compound; space group; system; theory; remark; result; measured
tetragonal diiron silicide (Fe2Si); I4/mmm, tetragonal; (001) slab, 4.4 Å slab; DFT (LDA); -; WF 4.51 eV; -
rhombohedral CN3Zr6; R3, rhombohedral; F substitutional on N (F_N) (site 1 of 3), sublattice concentration 1/9; DFT-PBE; -; D(E) averaged from about 0.4 eV below to about 0.4 eV above EF 0.527 states/eV per atom; -
monoclinic yttrium tantalum niobium oxide Y2TaNbO8; C2, monoclinic; neutral O self-interstitial (O_i), periodic cell with 24 atoms; PBE0@PBE; -; "calculated maximum bandgap in the neighbourhood of the Fermi energy 6.064 eV; calculated highest occupied to lowest unoccupied eigenvalue gap 6.064 eV"; -
CsRbI2; R-3m; -; PBE+D4; doubtful: it includes the strain energy of another functional's geometry; E_form -1.73 eV/atom; -
monoclinic calcium acetylide-II; -; -; DFT (r2SCAN); -; shortest interatomic distance 1.252 Å; -
rhombohedral indium gallium zinc oxide (InGaZnO4); R3m, rhombohedral; neutral Ga-site vacancy (V_Ga), periodic cell with 28 atoms; WC; -; "calculated maximum bandgap in the neighbourhood of the Fermi energy 1.225 eV; calculated highest occupied to lowest unoccupied eigenvalue gap 0.000 eV"; undoped InGaZnO4 (R-3m): band gap = 3.5 eV (single crystal)
D023 zirconium trialuminide; -; neutral Zr-site vacancy (V_Zr), Zr-rich case, periodic cell with 32 atoms; PET-OMat-S (machine-learned potential); -; E_form 2.51 eV; -
monoclinic AsIn3Sb2; Cm, monoclinic; neutral Sb-site vacancy (V_Sb), 30-atom host supercell, chemical potentials taken from the elemental phases; DFT-PBEsol; doubtful: it includes the strain energy of another functional's geometry; E_form 2.35 eV; -
trigonal hafnium(IV) telluride (HfTe2); P-3m1, trigonal; -; PBE+D3(BJ); -; average volume per atom 28.4 Å³ per atom; -
monoclinic GeNbSi3W; Pm, monoclinic; -; DFT-PBE; doubtful: it includes the strain energy of another functional's geometry; E_form -0.31 eV/atom; -
ZrReSi; P31m; Ti substituting for Zr, 1 in 9; DFT-PBE; -; D(E) averaged from about 0.4 eV below to about 0.4 eV above EF 0.275 states/eV per atom; -
trigonal Ge2SeSnTe2; P3m1, trigonal; (11-20) slab, 6.2 Å slab; DFT-PBE; -; electron affinity 4.18 eV; -
cubic strontium boride (SrB6); Pm-3m, cubic; (311) slab, 6.3 Å slab; DFT-PBEsol; -; WF 3.76 eV; SrB6 (Pm-3m): work function = 2.845 eV (polycrystal, thermionic effective work function)
YNi2Pt3; Cmmm; -; DFT-PBEsol; -; "D(E) averaged from about 0.4 eV below to about 0.4 eV above EF 0.935 states/eV per atom; spin polarization near the Fermi level -2.26 %; maximum site-projected spin moment 0.075 μ_B; alloy formation enthalpy from the P6/mmm parent compounds YNi5 and YPt5 -75.98 meV per atom"; -
In2GaAl3N6; Cm; O substituting for N (next to 3 Al and 1 In), 1 in 18; PBEsol+D3(BJ); doubtful: it includes the strain energy of another functional's geometry; substitution energy E_sub -1.03 eV; -
orthorhombic tungsten molybdenum sulfide W3MoS8; Imm2, orthorhombic; neutral W-site vacancy (V_W) (site 1 of 2), 24-atom host supercell, chemical potentials taken from the elemental phases; DFT (LDA); doubtful: it includes the strain energy of another functional's geometry; E_form 6.88 eV; -